DFT results

With PBEsol, we obtain for orthorhombic MnFeCoNi5 (Pmm2) (-0.5% biaxial strain in the (001) plane) a magnetic moment per atom of 1.3 μ_B/atom. With PBE, we obtain for h-magnesium oxide (P63/mmc) a volume per atom of 11 Å³/atom. When MgO (Fm-3m) is measured, the volume is 9.35 Å³/atom (300 K, diffraction). With MACE-MPA-0 (machine-learned potential), we obtain for tetragonal La2RuAlO6 (P4/mmm) a volume per atom of 12 Å³/atom. With r2SCAN, we obtain for CaF2-type nickel disilicide an electronic DOS g(EF) of 0.269 states/eV per atom and a Fermi-surface average of vF of 6.640 10⁵ m/s. With PBEsol, we obtain for NiNbSi2 (Pmmm) a DOS within ~0.2 eV of EF of 0.502 states/eV per atom and a Fermi-surface average of vF of 4.221 10⁵ m/s. With r2SCAN, we obtain for InGa2ScN4 (P3m1) (+1% uniaxial strain along [0001], other dimensions held) a theoretical minimum vertical band gap of 1.469 eV. Calculations on zinc-blende ZnS (F-43m) (-3.6% biaxial strain in the (001) plane) with PBE (remark: without LO-TO splitting) yield a highest-frequency Γ mode without LO–TO splitting of 285 cm-1. As measured, unstrained ZnS (F-43m) has a highest zone-centre phonon of 277.5 cm⁻¹ (16 K, Raman scattering). With r2SCAN, we obtain for tetragonal Fe6CoPt (P4/mmm) (-3% uniaxial strain along [110]) a magnetic moment per atom of 2.5 μ_B/atom.